Calculated properties

Task: estimate the revPBE0 result for monoclinic N (elemental nitrogen) (space group C2/c, No. 15) (-1% uniaxial deformation along [001]).
Answer: computed E_g 10.4 eV
As measured, N2 (Pa-3) has an optical gap of 8.5 eV (film, 6 K, VUV absorption).

Q: What does r2SCAN meta-GGA give for orthorhombic TaNbMo₂P₄ (space group Pmm2, No. 25)?
A: The computed E_g is 0.0 eV.

Task: estimate the HSE06 hybrid DFT result for RuGa2 (space group P4/mmm).
Answer: computed E_g 0.0 eV
In the lab, RuGa2 (Fddd) shows a band gap of 0.42 eV.

Q: What does B3LYP give for monoclinic AuNO₂F₆ (space group P2/m, No. 10) (under 0.5 GPa pressure)?
A: The computed E_g is 4.3 eV.

Q: What does WC give for LaTe2 (space group C2/m) (+1.5% uniaxial strain along [100], other dimensions held)?
A: The computed E_g is 0.5 eV.

Q: What does HSE06 hybrid DFT give for TlHGeF6 (space group P1) (on the lattice of TlHSnF6)?
A: The computed E_g is 6.4 eV.

Q: What does WC+SOC give for orthorhombic TiRhPtAu (space group Pmmm, No. 47)?
A: The computed E_g is 0.0 eV.

Task: estimate the HSE06 hybrid DFT result for B2 NiMn (space group Pm-3m) (+4.5% uniaxial strain along [111]).
Answer: computed E_g 0.0 eV
When unstrained NiMn (L1_0, P4/mmm) is measured, the band gap is 0 eV (a metal, no gap).

Q: What does HSE06 hybrid DFT give for orthorhombic Ca₃Te₂Se (space group Immm, No. 71)?
A: The computed E_g is 2.4 eV.

Task: estimate the PBEsol+SOC result for cubic Mg₃Lu (space group Fm3̄m, No. 225).
Answer: computed E_g 0.0 eV

Q: What does PBEsol+D3 give for trigonal LuAl₂Si₂ (space group P3̄m1, No. 164) (biaxial ε_∥ = -1.6%, (0001) plane)?
A: The computed E_g is 0.0 eV.

Task: estimate the EV93 result for trigonal HfTaNbC₃ (space group P3m1, No. 156) (biaxial ε_∥ = +1.2%, (112̄0) plane).
Answer: computed E_g 0.0 eV

Q: What does HSE06 hybrid DFT give for monoclinic Mg₂Cd₂Zn₂Te₅Se (space group C2, No. 5)?
A: The computed E_g is 2.0 eV.

Task: estimate the r2SCANh result for LaYO2F2 (space group P4mm).
Answer: computed E_g 5.6 eV

Task: estimate the HSE06 hybrid DFT result for hexagonal Zn₄InGaO₇ (space group P6₃/mmc, No. 194) (+1% uniaxial deformation along [11̄00]).
Answer: computed E_g 2.8 eV
In the lab, Zn4InGaO7 (amorphous) shows an optical gap of 2.85 eV (298 K, nominal target composition, film Zn content differs, Tauc plot).

Q: What does HLE17 give for trigonal Ba₃SrNb₂O₉ (space group P3̄m1, No. 164)?
A: The computed E_g is 3.3 eV.